First-principles data

monoclinic Ta$_2$Br [C2/m] / PBEsol / bulk modulus B: 123 GPa
hexagonal MoNbN$_2$ [P-6m2] / MACE-MPA-0 (machine-learned potential) / bulk modulus B: 339 GPa
tetragonal ZnHgBa$_2$O$_4$ [P4/mmm] / PBE / bulk modulus B: 51 GPa
cubic distrontium silicide [Fm-3m], lattice parameters set to Ca$_2$Si values / SevenNet-l3i5 (machine-learned potential) / bulk modulus B: 62 GPa
CoCu [P4/nmm] / PET-OMat-S (machine-learned potential) / bulk modulus B: 162 GPa
cubic BiBa$_2$ScO$_6$ [Fm-3m], P4/mmm ordered phase, 100% dissimilar pairs / MACE-MPA-0 (machine-learned potential) / bulk modulus B: 116 GPa
monoclinic Hf$_3$ZrSi$_4$ [Pm] / PET-OMAD-S (machine-learned potential) / bulk modulus B: 142 GPa
cubic InMo$_6$As [Pm-3] / PET-OMAD-S (machine-learned potential) / bulk modulus B: 234 GPa
orthorhombic Nb$_3$N$_2$O$_3$ [Cmc2$_1$] / MACE-MPA-0 (machine-learned potential) (remark: doubtful: it relaxed to a cell whose proportions differ from the given one's by over 8%) / bulk modulus B: 138 GPa
trigonal ZnMgO$_2$ [P3m1] / rigid-ion Morse (force field) / bulk modulus B: 134 GPa
tetragonal AlV$_2$ [P4$_2$/mnm] / PBE / bulk modulus B: 158 GPa
monoclinic Al$_6$NbTa [C2] / MACE-MPA-0 (machine-learned potential) / bulk modulus B: 161 GPa
CuAl2O2S2 [Imma] / SevenNet-l3i5 (machine-learned potential) / bulk modulus B: 101 GPa
cubic iridium triphosphide [Im-3], lattice parameters set to IrAs$_3$ values / r2SCAN / bulk modulus B: 73 GPa
rhombohedral zinc tin trioxide [R-3], lattice parameters set to ZnGeO$_3$ values / PBEsol / bulk modulus B: 311 GPa
romarchite (stannous oxide) / rVV10 / bulk modulus B: 39 GPa; vs measured: bulk modulus = 35 GPa
tetragonal BaK$_3$Se$_2$I [P4/mmm] / rev-vdW-DF2 / bulk modulus B: 19 GPa
inverse perovskite PbBa$_3$O / PBEsol / bulk modulus B: 40 GPa
Cd2ZnSe3 [P3m1] / LDA / bulk modulus B: 60 GPa
tetragonal InSc$_4$Y$_2$N$_7$ [I4mm] / MACE-MPA-0+D3(BJ) (machine-learned potential) / bulk modulus B: 184 GPa
trigonal CoCd$_2$MgO$_4$ [P3m1] / MACE-MPA-0 (machine-learned potential) (remark: not the ground state) / bulk modulus B: 101 GPa
ordered SnSe0.25S0.25Te0.5 [#10] / MACE-MPA-0 (machine-learned potential) / bulk modulus B: 43 GPa
orthorhombic Cd$_2$OFCl [Cmme] / SevenNet-l3i5 (machine-learned potential) / bulk modulus B: 38 GPa
L12 scandium trialuminide / optB86b-vdW / bulk modulus B: 88 GPa; vs measured: bulk modulus = 91.5 GPa (L12 ordered cubic, 298 K)